According to GGA-PBEsol, MoP2V [#187] has an atomic volume of 14 A^3/atom. According to r²SCAN, GaGeLuO5 [#55] has an atomic volume of 11 A^3/atom. At the r²SCAN level, BaMg2Ag4Si2 [P4/mmm] shows an atomic volume of 20 A^3/atom. At the r2SCAN+rVV10 level, LaYSiI2 [C2/m] shows an atomic volume of 33 A^3/atom. According to HSE06+D3, Cl6PdZr [#12] has an atomic volume of 25 A^3/atom. At the GGA-PBEsol level, AuLi2Pt [#123] shows an atomic volume of 14 A^3/atom. According to r²SCAN, Au5Sr [#191] has an atomic volume of 21 A^3/atom. In the lab, it shows a volume of 21.10 Å³/atom (diffraction). At the r2SCAN+rVV10 level, CsLiPb2Te3 [#160] shows an atomic volume of 35 A^3/atom. At the r2SCAN+D4 level, IOSc [#166] shows an atomic volume of 21 A^3/atom. At the r²SCAN level, Sr3RhSi [Amm2] shows an atomic volume of 33 A^3/atom. At the r2SCAN+rVV10 level, K2NaSbSe4 [#121] shows an atomic volume of 29 A^3/atom. According to r²SCAN, BiDy3Ge3S12 [#1] has an atomic volume of 22 A^3/atom. According to r²SCAN, C3ScTbW2 [#8] has an atomic volume of 14 A^3/atom. At the GGA-PBEsol level, MgPb3 [#221] shows an atomic volume of 28 A^3/atom. According to r²SCAN, Lu2Hf2TaAg3 [P4/mmm] has an atomic volume of 21 A^3/atom. According to r²SCAN, YSi2 [P6/mmm] (no spin) has an atomic volume of 19 A^3/atom. As measured, YSi2 (P6/mmm) has a volume of 17.71 Å³/atom (diffraction).